rhombohedral Cd2PI in No. 160
functional: PET-OMat-S+D3(BJ) (machine-learned potential)
volume per atom: 31 A^3/atom

Sr2TiRuO6 in I4/m
functional: vdW-DF
formation enthalpy: -2.8 eV/atom

SnWO5 in Pm, +5.4% shear strain between [100] and [010]
functional: PBE
remark: doubtful: the cells may differ in a second way, such as a distortion that only some of them made, so their differences needn't come from the stated change
average nearest-neighbor distance: 1.899 Å

BiVO4 in Cmmm
functional: PBEsol
volume per atom: 13 A^3/atom
experiment: BiVO4 (Pbcn): volume = 13.44 Å³/atom (diffraction)

orthorhombic ordered Ge0.375Si0.625 in No. 38, biaxial ε_∥ = -1%, (100) plane
functional: SevenNet-0 (machine-learned potential)
ΔE vs. the undeformed cell: 1.909 meV atom⁻¹
mean biaxial stress (tension positive): -1.456 GPa

trigonal YGa2Al3N6 in No. 156
functional: r2SCAN
volume per atom: 12 A^3/atom

WMoSe2Te2, sheet
functional: PBE
remark: doubtful
E_vac − E_VBM: 4.6 eV

Ti4HfCN4 in R3m, +2% uniaxial strain along [11-20], other dimensions held
functional: PET-MAD-S 1.6 (machine-learned potential)
ΔE vs. the undeformed cell: 5.545 meV atom⁻¹
uniaxial stress (tension positive): 8.652 GPa

orthorhombic Ta2O5 in No. 25
functional: PBEsol
volume per atom: 12 A^3/atom
experiment: Ta2O5 (Pmmm): volume = 12.73 Å³/atom (diffraction)

monoclinic Ga6N5P in No. 8
functional: PET-MAD-S 1.6 (machine-learned potential)
lowest zone-centre optic mode frequency (negative when imaginary): 103.8 1/cm

chalcopyrite ZnSnAs2
functional: LDA
volume per atom: 25 A^3/atom
experiment: volume = 25.04 Å³/atom (diffraction)

seifertite (SiO2)
functional: r2SCAN
Voigt–Reuss–Hill shear modulus: 238.0 GPa
E_VRH: 575.7 GPa
Poisson's ratio (Voigt–Reuss–Hill average): 0.209
polycrystalline longitudinal sound velocity: 12.21 km s⁻¹
polycrystalline transverse sound velocity: 7.404 km s⁻¹
experiment: SiO2 (amorphous): Young's modulus = 73 GPa (bulk), Poisson's ratio = 0.17 (glass), transverse speed of sound = 3.77 km/s; SiO2 (amorphous, silica glass): shear modulus = 31.2 GPa; SiO2 (quartz, P3121): longitudinal speed of sound = 6.05 km/s

Rb2MnS2 in Ibam, on the lattice of Rb2MnSe2
functional: PBE
magnetization M: 1.0 μB per atom

tetragonal BaPbZr2O6 in No. 107
functional: revTPSS
volume per atom: 15 A^3/atom

tetragonal ZrSiGe2 in No. 115
functional: SevenNet-l3i5 (machine-learned potential)
remark: doubtful: it relaxed to a cell whose proportions differ from the given one's by over 8%; without LO-TO splitting
maximum zone-center phonon frequency (no LO-TO splitting): 308 1/cm

orthorhombic ordered Hg0.5Cd0.5Se0.5Te0.5 in No. 25
functional: r2SCAN
lattice parameter along the a axis: 4.513 Å
lattice constant b: 4.517 Å
unit-cell parameter c: 6.333 Å
density: 6.682 g/cm^3
average nearest-neighbor distance: 2.724 Å

orthorhombic ScGaO3 in No. 62, ε_[001] = +0.75%, uniaxial
functional: r2SCANh
calculated energy band gap: 5.6 eV

monoclinic ordered SnS1.5Se0.5 in No. 8
functional: PBE+D3(BJ)
remark: doubtful
mean electronic dielectric constant ε_∞: 9.112
orientationally averaged refractive index in the long-wavelength limit: 3.019

monoclinic Ga2AlP3 in No. 8
functional: PBEsol
energy measured from that of the Cmc21 ordering with an unlike-pair fraction of 44%: 0.136 meV atom⁻¹

trigonal GaAl2N3 in No. 156, ε_[0001] = +3%, uniaxial
functional: PBEsol
lowest zone-centre optic mode frequency (negative when imaginary): 143.9 1/cm
mean electronic dielectric constant ε_∞: 5.063
orientationally averaged refractive index in the long-wavelength limit: 2.250
optical anisotropy Δn (n_e − n_o): 0.034
experiment: GaAl2N3 (alloy, P63mc): refractive index = 2.174 (film, in the basal plane, prism coupling at 632.8 nm)

hexagonal ordered NbS1.5Se0.5 in No. 187, P-6m2-type order, 20% pairs of dissimilar atoms
functional: PET-OMAD-S (machine-learned potential)
remark: doubtful: it includes the strain energy of another functional's geometry
formation enthalpy: -1.1 eV/atom

trigonal Ti4Al2CN in No. 164
functional: SevenNet-0 (machine-learned potential)
volume per atom: 14 A^3/atom

InGaAlP3 in Imm2
functional: PBEsol
remark: doubtful
electron band mass: 0.17 mₑ

trigonal ordered Cd0.875Zn0.125Se in No. 156
functional: PET-OMat-S (machine-learned potential)
bulk modulus K: 46 GPa

L10 NiZn in P4/mmm, -0.8% biaxial strain in the (001) plane
functional: PET-OMAD-S (machine-learned potential)
ΔE vs. the undeformed cell: 0.772 meV atom⁻¹
mean biaxial stress (tension positive): -1.258 GPa

Hf3Si3N8 in C2
functional: PBEsol
volume per atom: 12 A^3/atom

orthorhombic BaPbHf2O6 in No. 38
functional: PBEsol
density: 9.328 g/cm^3
average nearest-neighbor distance: 2.174 Å
lattice parameter along the a axis: 4.129 Å
lattice constant b: 8.294 Å
unit-cell parameter c: 8.292 Å
⟨d⟩ from the Ba site to its 8 NNs: 2.874 Å

GdFeO3-type BaZrS3
functional: HSE06@PBE
calculated lowest direct bandgap: 1.718 eV
experiment: band gap = 1.81 eV (distorted perovskite, ceramic, 300 K, photoluminescence)

NaLiTaNbSe6 in R3
functional: PBE
harmonic average of the effective mass of holes over crystal directions: 0.593 mₑ

trigonal CdGePCl in No. 156
functional: r2SCAN
calculated energy band gap: 0.0 eV

rhombohedral SnPbSi6 in No. 160, cell parameters taken from SnGeSi6
functional: PBE
Voigt–Reuss–Hill shear modulus: 39.72 GPa
E_VRH: 102.8 GPa
elastic stiffness constant C11: 145.5 GPa
elastic stiffness constant C12: 62.19 GPa
elastic stiffness constant C13: 48.14 GPa
elastic stiffness constant C33: 144.4 GPa

hexagonal SnO2 in No. 180, under 4 GPa
functional: r2SCAN
lattice parameter along the a axis: 5.654 Å
density: 3.974 g/cm^3
average nearest-neighbor distance: 1.915 Å
⟨d⟩ from the Sn site to its 4 NNs: 1.915 Å
experiment: SnO2 (cassiterite, tetragonal, P42/mnm) at ambient pressure: density = 6.992 g/cm³ (X-ray)